First-principles data

At the DD-r²SCANH level, orthorhombic CaZrO3 (space group Pnma) (at 12 GPa) shows a theoretical E_g (direct) of 6.637 eV.
At the PBE0 level, ordered Zr₀.₅Ti₀.₅O₂ (space group Pmmm) (+1.2% uniaxial deformation along [010]) shows a theoretical E_g (direct) of 4.174 eV. As measured, unstrained Zr0.5Ti0.5O2 (alloy, Pbcn) has a band gap of 3.65 eV (diffuse reflectance at room temperature).
According to AK13, NaInHfF₆ (space group P312) ((101̄0) in-plane biaxial strain of +3%) has a theoretical E_g (direct) of 6.335 eV.
According to SOGGA, ZnCu2GeSe4 (space group I-4) (remark: doubtful: the gap is so narrow that the bands may be crossed or inverted) has a theoretical E_g (direct) of 0.026 eV. Measurements on it find a band gap of 1.38 eV (powder, diffuse reflectance).
According to GW (G₀W₀@r²SCAN), MgZn₅S₄Te₂ (space group R3) has a theoretical E_g (direct) of 2.758 eV and a median optical transition energy of 6.835 eV.
According to AM05, RbBaTeF (space group P4/nmm) has a theoretical E_g (direct) of 1.907 eV.
According to DFT (PBEsol), BaAs (space group P6̄m2) has a theoretical E_g (direct) of 0.676 eV.
At the DFT (PBEsol) level, TlSrF3 (space group Pm-3m) shows a theoretical E_g (direct) of 4.305 eV.
According to MVS, ordered SrSe₀.₂₅Te₀.₇₅ (space group Cmmm) (+2.4% strain along the [100] axis, no transverse cell relaxation) has a theoretical E_g (direct) of 2.419 eV.
According to HSE06+D3(BJ), γ-selenium dioxide ((001) in-plane biaxial strain of -1%) has a theoretical E_g (direct) of 5.403 eV.
According to GW (G₀W₀@PBEsol), HfSi₂O₆ (space group C2) has a theoretical E_g (direct) of 7.835 eV.
At the evGW0@r²SCAN level, CS14 (space group R-3m) (at 4 GPa) shows a theoretical E_g (direct) of 4.052 eV.